Calculated properties

Compound; Space group; Theory; Remark; Result; experiment
NaBiS2; I4_1/amd; LDA (VWN); -; theoretical direct gap E_g,dir 0.886 eV; NaBiS2 (alloy, Fm-3m): band gap = 1.4 eV (nanostructure, optical absorption)
Ca2CeAgS4; P2/m; DFT (r2SCAN); doubtful: it includes the strain energy of another functional's geometry; ΔH_f -1.9 eV per atom; -
BeHg2ZnTe4; P-4m2; DFT-PBEsol; -; Debye temperature from elastic constants 183.1 K; -
Tl2NaSbO4; I-4; B1WC; -; theoretical energy gap 3.0 eV; -